First-principles data

| Formula | Symmetry | Case | Method | Remark | Result | experimental value |
|---|---|---|---|---|---|---|
| monoclinic Ag1 Al1 Sr2 | P2₁/m, #11 | - | PET-OMat-S (machine-learned potential) | doubtful: it relaxed to a cell whose proportions differ from the given one's by over 8% | heat of formation -0.2 eV per atom | - |
| trigonal Al1 Ga2 N3 | P3m1, #156 | (0001) in-plane biaxial strain of +1% | GW (G₀W₀@HSE06) | - | calculated smallest valence-to-conduction band gap at the same k-point 4.317 eV | Al1 Ga2 N3 (alloy, P63mc): band gap = 4.09 eV (film, photoluminescence peak) |
| cubic Co1 Eu1 Zn3 | Pm3̄m, #221 | - | SevenNet-l3i5 (machine-learned potential) | - | minimum optical phonon frequency ω_min at the Γ point (imaginary modes negative) -62.39 cm^-1 | - |
| orthorhombic Al3 Fe5 | Cmmm, #65 | -1.5% [001] uniaxial strain | PBEsol | - | maximum first-shell Fe–neighbour separation r_max 2.954 angstrom; mean lateral strain ε_lat 0.370 % | - |
| triclinic C₁₃H₁₆Ru | P1̄, #2 | at 6 GPa | r2SCAN+D3(BJ) | without LO-TO splitting | ω_max(Γ) 3270 cm^-1 | - |
| FePdAs | P4/nmm | - | rVV10 | - | net magnetization 0.3 μ_B/atom | - |
| tetragonal Ag2 O4 Sc1 | I4₁/a, #88 | +1.5% [001] uniaxial strain | PBEsol | - | energy difference ΔE with respect to the unstrained lattice 1.464 meV/atom; σ (uniaxial, tension positive) 2.820 GPa | - |
| hexagonal Ag1 Cu1 Na2 Te2 | P6̄m2, #187 | - | r²SCAN | - | V/N 25 Å³/atom | - |
| trigonal Pb2 Se3 Sn1 | P3̄m1, #164 | - | HSE06 | - | calculated smallest valence-to-conduction band gap at the same k-point 0.462 eV | Pb2 Se3 Sn1 (alloy, Fm-3m): band gap = 0.1 eV (film, doped, 2 K, infrared Landau-level magneto-spectroscopy) |
| Sn2GeSi | R-3m | -1.2% biaxial strain in the (11-20) plane | PET-OMat-S (machine-learned potential) | - | energy difference ΔE with respect to the unstrained lattice 2.606 meV/atom; mean in-plane normal stress in the tension-positive convention -1.192 GPa | - |
| tetragonal Si2 W3 | P4/mbm, #127 | (001) in-plane biaxial strain of -1% | PET-OMat-S (machine-learned potential) | - | V/N 14 Å³/atom | - |
| tetragonal Ru8 Si1 | I4/mmm, #139 | - | HSEsol | - | V/N 13 Å³/atom | - |
| orthorhombic Al1 Ba1 Ga2 Zn1 | Imm2, #44 | - | HSE12s | - | calculated bandgap energy 0.0 eV | - |
| C18H8N4O2 | C2/m | at 1 GPa | vdW-DF3-opt2 | - | calculated bandgap energy 1.2 eV | - |
| HgAl4As4Se | R3m | - | PBEsol | - | electron effective mass 0.09 m0 | - |
| monoclinic Ta₂O₅ (tantalum(V) oxide) | C2/m, #12 | (010) in-plane biaxial strain of -2.25% | HSE06 | - | maximum first-shell Ta–neighbour separation r_max 2.038 angstrom | - |
| tetragonal Co7 Ir1 | P4/mmm, #123 | - | PBEsol | - | net magnetization 1.6 μ_B/atom | - |
| MoMnCu6 | P-6m2 | - | PBEsol | not the ground state | V/N 12 Å³/atom | - |
| orthorhombic Co2 Fe1 Ni4 Pt1 | Pmmm, #47 | - | v2-sregTM | - | net magnetization 1.2 μ_B/atom | - |
| tetragonal Ge2 La1 Mn1 Pt1 | I4̄m2, #119 | (001) in-plane biaxial strain of -2% | PBEsol | - | DOS within ~0.4 eV of E_F 0.706 states/eV per atom; largest single-site spin moment (m_max) 3.196 μB; energy difference ΔE with respect to the unstrained lattice 8.115 meV/atom; mean in-plane normal stress in the tension-positive convention -3.375 GPa | - |
| hexagonal iron monogermanide | - | - | HSEsol | - | DOS within ~0.2 eV of E_F 0.316 states/eV per atom; spin polarisation near the Fermi level -10.17 %; largest single-site spin moment (m_max) 2.812 μB | ordered moment = 1.67 μB (hexagonal, for Fe, 4.2 K) |
| trigonal Cr1 P1 V1 | P3̄1m, #162 | - | mBEEF | - | DOS within ~0.4 eV of E_F 0.549 states/eV per atom | - |
| tetragonal La4 O3 | I4/mmm, #139 | - | optB88-vdW | - | DOS within ~0.2 eV of E_F 0.712 states/eV per atom | - |
| AlB4N3P2 | R3m | - | PET-MAD-S 1.6 (machine-learned potential) | - | G_H 142.9 GPa; VRH Young's modulus 352.1 GPa; C11 374.6 GPa; C12 171.2 GPa; C13 71.41 GPa; C33 606.4 GPa | - |
| orthorhombic Ag2 Be1 Sn1 Te4 | Ama2, #40 | - | r²SCAN | - | heat of formation -0.2 eV per atom | - |
| rhombohedral C1 Si5 Sn4 | R3m, #160 | at 3 GPa | PBEsol | - | calculated bandgap energy 0.0 eV | - |
| Y2Si2S7 | C2/m | - | r²SCAN | - | V/N 24 Å³/atom | - |
| orthorhombic Ga2 N4 Sc1 Y1 | Pmm2, #25 | - | optB88-vdW | doubtful: it includes the strain energy of another functional's geometry | heat of formation -1.2 eV per atom | - |
| monoclinic Al4 Co1 Cu4 Ni1 | Cm, #8 | at 1.5 GPa | r²SCAN | - | lattice parameter along the a axis 11.54 angstrom; unit cell dimension b 3.997 angstrom; unit-cell edge length c 6.638 angstrom; ρ 6.219 g/cm^3; average nearest-neighbor distance 2.393 angstrom; shortest Al–X distance (X in the first shell) 2.287 angstrom | - |
| tetragonal B2 Co2 Y1 | I4/mmm, #139 | - | PET-OMat-S (machine-learned potential) | - | V/N 12 Å³/atom | volume = 11.84 Å³/atom (diffraction) |
| NaFeH3 | P63/mmc | spins up-down-up-down | HSE06 | - | net magnetization 0.0 μ_B/atom | - |
| orthorhombic Cd1 K1 S4 Sn1 Tl1 | I222, #23 | - | r²SCAN | - | calculated smallest valence-to-conduction band gap at the same k-point 2.904 eV | - |